Simulation summary

* Cu1 Pt1 (P4/mmm): GGA-PBE ⟨vF⟩ 4.204 10⁵ m/s
* Co1 Fe1 (Pm-3m), +3% uniaxial strain along [111], other dimensions held: GGA-PBEsol (remark: doubtful) ⟨vF⟩ 3.356 10⁵ m/s
* Co3 Fe1 (Pm-3m), on the lattice of Pt3Fe: PW91 ⟨vF⟩ 2.690 10⁵ m/s, spin polarization near the Fermi level -72.67 %, maximum local spin moment 2.920 μ_B
* Al1 In1 N1 Sb1 (P3m1): revTPSS (remark: doubtful) ⟨vF⟩ 4.200 10⁵ m/s
* MnTe (P63/mmc), +1.5% biaxial strain in the (11-20) plane: GGA-PBEsol ⟨vF⟩ 3.278 10⁵ m/s, maximum local spin moment 3.808 μ_B, E_strained − E_unstrained 2.013 meV atom⁻¹, average in-plane stress (tensile positive) 1.161 GPa [experiment: unstrained MnTe (hexagonal NiAs type, P63/mmc): ordered moment 4.8 μB (for Mn, neutron diffraction)]
* simple cubic elemental tin: SCAN ⟨vF⟩ 13.77 10⁵ m/s
* Cu1 Ni1 (P-6m2): r²SCAN (remark: doubtful) ⟨vF⟩ 4.126 10⁵ m/s
* Al1 Cd1 (Fd-3m): LDA ⟨vF⟩ 13.05 10⁵ m/s, C11 55.59 GPa, C12 67.64 GPa, C44 11.77 GPa
* Au1 Ni1 Pd1 Zn1 (F-43m): GGA-PBE ⟨vF⟩ 4.999 10⁵ m/s
* Co2 Hg1 Ti1 (Fm-3m): LDA ⟨vF⟩ 3.098 10⁵ m/s
* FeCo2Si (Fm-3m), +1% biaxial strain in the (001) plane: GGA-PBEsol ⟨vF⟩ 2.632 10⁵ m/s, maximum local spin moment 2.676 μ_B, E_strained − E_unstrained 1.365 meV atom⁻¹, average in-plane stress (tensile positive) 2.242 GPa [experiment: unstrained FeCo2Si (L2_1 full Heusler, Fm-3m): ordered moment 2.6 μB (for Fe, 300 K, XMCD at L2)]
* Ge1 Pb3 (P-4m2), at 2 GPa: SCAN (remark: doubtful) ⟨vF⟩ 6.247 10⁵ m/s
* Ag1 Ni1 (P-6m2): GGA-PBE ⟨vF⟩ 2.917 10⁵ m/s
* Na1 Sn3 (Pm-3m), -2.4% uniaxial strain along [001]: GGA-PBEsol (remark: doubtful) ⟨vF⟩ 7.092 10⁵ m/s, E_strained − E_unstrained 2.184 meV atom⁻¹
* NiAs-type chromium monoarsenide: r²SCAN (remark: doubtful) ⟨vF⟩ 4.905 10⁵ m/s
* Heusler TiCo2Sn: optB88-vdW ⟨vF⟩ 2.710 10⁵ m/s, GH 73.62 GPa, Hill-averaged Young's modulus 193.9 GPa, C11 248.4 GPa, C12 140.6 GPa, C44 90.66 GPa
* Hf1 N2 Zr1 (P-6m2), +2.25% biaxial strain in the (10-10) plane: r²SCAN (remark: doubtful) ⟨vF⟩ 4.725 10⁵ m/s
* titanium mononitride (P6_3/mmc): LDA (remark: doubtful) ⟨vF⟩ 3.777 10⁵ m/s
* hcp tantalum metal: GGA-PBEsol (remark: doubtful) ⟨vF⟩ 4.680 10⁵ m/s
* Cu3Au-type MnNi3: GGA-PBE (remark: doubtful) ⟨vF⟩ 2.389 10⁵ m/s
* hcp magnesium metal, at 2 GPa: GGA-PBE (remark: doubtful) ⟨vF⟩ 9.128 10⁵ m/s
* AuGaTe2 (P3m1): optB88-vdW (remark: doubtful) ⟨vF⟩ 3.524 10⁵ m/s
* elemental mercury (P6/mmm), +0.8% uniaxial strain along [0001]: r²SCAN ⟨vF⟩ 10.08 10⁵ m/s, E_strained − E_unstrained 0.072 meV atom⁻¹, stress along the uniaxial loading direction (positive for tension) 0.200 GPa
* C1 Ge1 Pb1 Te1 (R3m): rev-vdW-DF2 (remark: doubtful) ⟨vF⟩ 12.19 10⁵ m/s
* Mn3 Pt1 (Pm-3m): LDA (remark: not the ground state; doubtful) ⟨vF⟩ 3.183 10⁵ m/s
* GePbCSn (P3m1): RPBE ⟨vF⟩ 3.295 10⁵ m/s
* Au1 Pt1 (P-6m2): r²SCAN ⟨vF⟩ 8.064 10⁵ m/s
* CsCeO2 (P4/mmm), +2% uniaxial strain along [001]: LDA ⟨vF⟩ 1.127 10⁵ m/s, maximum local spin moment 0.197 μ_B, E_strained − E_unstrained 0.828 meV atom⁻¹, stress along the uniaxial loading direction (positive for tension) 0.803 GPa
* B2 AgGd: GGA-PBEsol ⟨vF⟩ 4.222 10⁵ m/s, maximum local spin moment 7.022 μ_B
* Cu3Au-type Pt3Zn: PBE+SOC (remark: doubtful) ⟨vF⟩ 3.524 10⁵ m/s
* Ag3 In1 (Pm-3m), on the lattice of Cd3In: LDA (remark: doubtful) ⟨vF⟩ 11.45 10⁵ m/s
* Ge1 Ni1 W1 (I4mm): GGA-PBE ⟨vF⟩ 2.992 10⁵ m/s